Simulation summary

Q: What does r2SCANh give for transjordanite (dinickel phosphide)?
A: The Ni spin moment is 0.00 μ_B.

Experimentally, NiI2 (R-3m) has an ordered moment of 1.6 μB (for Ni, at 4.2 K).
Q: What does PBEsol give for CdCl2-type nickel(II) iodide?
A: The Ni spin moment is 1.11 μ_B.

In experiments on NiCO3 (R-3c), the ordered moment is 1.9 μB (for Ni, at 4.5 K, by neutron diffraction, on a powder).
Q: What does revPBE give for NiCO3 (R-3c)?
A: The Ni spin moment is 1.57 μ_B.

Task: estimate the PBE+D3 result for monoclinic TaNi3.
Answer: Ni spin moment 0.00 μ_B

Q: What does PBE give for dwornikite (NiSO4·H2O)?
A: The Ni spin moment is 1.60 μ_B.

Measurements on NiCl2 (R-3m) find an ordered moment of 2.11 μB (CdCl2 type, for Ni).
Q: What does r2SCAN+U+rVV10 give for CdCl2-type nickel(II) chloride (R-3m)?
A: The Ni spin moment is 1.67 μ_B.

In experiments on NaNiO2 (C2/m), the ordered moment is 1 μB (monoclinic Jahn-Teller distorted layered structure, powder, for Ni, neutron diffraction).
Q: What does revPBE give for O'3-sodium nickel oxide?
A: The Ni spin moment is 0.71 μ_B.

Q: What does vdW-DF-cx give for Ni2VGa (Fm-3m)?
A: The Ni spin moment is 0.00 μ_B and the V spin moment is 0.00 μ_B.

Measurements on Ni (Fm-3m) find an ordered moment of 0.6 μB (for Ni, reduced to saturation at 0 K).
Q: What does optB86b-vdW give for Ni (Fm-3m)?
A: The Ni spin moment is 0.68 μ_B.

As measured, KNiF3 (Pm-3m) has an ordered moment of 2.2 μB (cubic, for Ni, 4.2 K).
Q: What does HSE06 give for cubic perovskite potassium nickel trifluoride?
A: The Ni spin moment is 1.75 μ_B.

Q: What does r2SCANh give for NiNb2O6 (Pbcn)?
A: The Ni spin moment is 1.70 μ_B.

In the lab, Ni3TeO6 (R3) shows an ordered moment of 1.93 μB (for Ni, 1.5 K, neutron powder diffraction).
Q: What does HSE06+D3 give for Ni3TeO6 (nickel orthotellurate) (R3) (remark: D3 may have made this false)?
A: The Ni spin moment is 1.71 μ_B.

Q: What does r2SCAN+rVV10 give for Ni3S4 (trinickel tetrasulfide) (Fd-3m)?
A: The Ni spin moment is 0.37 μ_B.

When Ba2NiWO6 (Fm-3m) is measured, the ordered moment is 2.3 μB (perovskite, for Ni, neutron diffraction).
Q: What does r2SCAN+U give for double perovskite barium nickel tungstate?
A: The Ni spin moment is 1.73 μ_B.

As measured, NiS2 (Pa-3) has an ordered moment of 1.17 μB (for Ni).
Task: estimate the PBE+D3 result for pyrite-type NiS2 (Pa-3) (remark: D3 may have made this false).
Answer: Ni spin moment 0.54 μ_B

Q: What does BEEF-vdW give for Li3NiCoMnO6 (C2)?
A: The Ni spin moment is 1.52 μ_B and the Mn spin moment is 2.53 μ_B.

Task: estimate the r2SCAN result for Nd3Ni13B2 (P6/mmm) (remark: 4f moments left out).
Answer: Ni spin moment 0.49 μ_B

Task: estimate the r2SCAN+rVV10 result for Ni3S2 (trinickel disulfide) (R32).
Answer: Ni spin moment 0.00 μ_B

Q: What does B3LYP give for La4Ni3O10 (La4310) (Cmce)?
A: The Ni spin moment is 1.44 μ_B.

In experiments on NiSO4 (Cmcm), the ordered moment is 2.1 μB (orthorhombic, for Ni, 4.2 K).
Q: What does r2SCANh give for NiSO4 (nickel(II) sulfate) (Cmcm)?
A: The Ni spin moment is 1.73 μ_B.

In experiments on NiWO4 (P2/c), the ordered moment is 2.25 μB (for Ni, by neutron diffraction, on a single crystal).
Task: estimate the PBEsol with its own U and V result for NiWO4 (P2/c) (on the r2SCAN+U structure).
Answer: Ni spin moment 1.72 μ_B

Task: estimate the r2SCAN result for Heusler Ni2MnSn (Fm-3m).
Answer: Ni spin moment 0.28 μ_B

Q: What does optB86b-vdW give for Heusler Ni2TiAl?
A: The Ni spin moment is 0.00 μ_B.

As measured, NiO (Fm-3m) has an ordered moment of 1.93 μB (for Ni).
Q: What does AM05 give for rock-salt nickel(II) oxide?
A: The Ni spin moment is 1.23 μ_B.

In the lab, Ni3V2O8 (Cmce) shows an ordered moment of 2.28 μB (single crystal, for Ni, 0.1 K, single-crystal neutron diffraction).
Q: What does MS2 give for kagome-staircase nickel orthovanadate?
A: The Ni spin moment is 1.58 μ_B.

Q: What does OFR2 give for Heusler Ni2ZrAl?
A: The Ni spin moment is 0.00 μ_B.

As measured, NiS (P63/mmc) has an ordered moment of 1.7 μB (nickel arsenide structure, for Ni, low-temperature antiferromagnetic phase).
Task: estimate the r2SCAN+rVV10 result for α-nickel(II) sulfide.
Answer: Ni spin moment 1.19 μ_B

Q: What does LAK give for PrNi5 intermetallic (P6/mmm) (remark: 4f moments left out)?
A: The Ni spin moment is 0.71 μ_B.

Q: What does BEEF-vdW give for L21 Ni2TiGa?
A: The Ni spin moment is 0.00 μ_B and the Ti spin moment is 0.00 μ_B.

In the lab, LiNiPO4 (Pnma) shows an ordered moment of 2.2 μB (olivine, for Ni).
Q: What does PBE0 give for olivine-type lithium nickel phosphate?
A: The Ni spin moment is 1.74 μ_B.

As measured, NiPS3 (C2/m) has an ordered moment of 1.05 μB (monoclinic layered honeycomb, for Ni, quoted from earlier experiment).
Q: What does revTPSS give for NiPS3 (nickel phosphorus trisulfide) (C2/m) (remark: it relaxed far from the starting structure)?
A: The Ni spin moment is 1.26 μ_B.

Task: estimate the rev-vdW-DF2 result for L21 Ni2HfAl.
Answer: Ni spin moment 0.00 μ_B